Simulation summary

## Cu₂SiSe₃ (space group Imm2, No. 44), (100)-oriented surface, 11.7 Å film
vdW-DF3-opt1 results
EA: 4.81 eV

## BaAg₂SnS₂Se₂ (space group C2, No. 5), Te_Se, 1 in 8
DFT-HSE06 results
calculated max. energy gap near EF: 1.196 eV
calculated energy of the lowest unoccupied state relative to the highest occupied state: 1.196 eV

## Ti3Se4 (space group P63/m), Zr substituting for Ti, 1 in 12
r2SCAN+SOC results
remark: doubtful: the average over energy may be far from the value at the Fermi level itself, and can even change the other way
DOS within ~0.4 eV of EF: 0.591 states/eV per atom

## Y₂Nb₂C₃ (space group C2/m, No. 12)
MACE-MPA-0 (machine-learned potential) results
lowest q = 0 optical phonon frequency ν_opt (minus sign if imaginary): 126.1 cm-1

## K₂CdSnS₄ (space group I4̄, No. 82), (100)-oriented surface, 7.2 Å film
DFT-HSE06 results
ionization potential (IP): 6.30 eV

## Mg4ZnIn5 (space group P4/mmm), (110) surface, 6.7 Å film
DFT-PBEsol results
E_surf: 0.67 J/m2

## 3R-tungsten disulphide (space group R3m, No. 160), ultrathin sheet, 4 layers
DFT (LDA) results
remark: doubtful
ionization potential (IP): 5.46 eV
experimental value: WS2 (R3m): ionisation energy 5.74 eV (film, 1 layer)

## Ga₇Te₁₀ (space group R32, No. 155), Al_Te (site 1 of 5), 1 in 20
DFT (LDA) results
remark: doubtful: it includes the strain energy of another functional's geometry
energy of substitution: 1.89 eV